LDA (VWN) run on epsilon-Cu₃Sn (Pmmn) finished: DOS near EF (about ±0.2 eV) = 0.263 states/eV per atom
PBEsol run on MoS₂, ultrathin sheet, +0.8% equibiaxial in-plane strain finished: electron affinity = 4.31 eV
TPSS run on V₂STe₂ (P-6m2), ↑↓↑↓ spin stacking of (11-20) planes (remark: doubtful: it includes the strain energy of another functional's geometry) finished: ΔE with respect to the FM-initialized state = -12.60 meV per V atom
PBE+U run on CdFeCoO4 (Imma) finished: formation energy from the elements = -1.47 eV per atom
rev-vdW-DF2 run on PdSeS (Pca21), -1.5% biaxial strain in the (010) plane finished: longest S–neighbour distance in the first coordination sphere = 2.345 Å, strain along the (010) plane normal = 3.857 %
LDA run on CsCaI₂Br (Pmmm), (001)-plane biaxial strain: +1% finished: V/N = 37.8 Å^3/atom
PBEsol run on SnO2 (P3221) finished: V/N = 16.6 Å^3/atom; vs expt.: SnO2 (P42/mnm): volume = 11.92 Å³/atom (diffraction)
LDA run on HS (P63mc) finished: formation energy from the elements = 0.12 eV per atom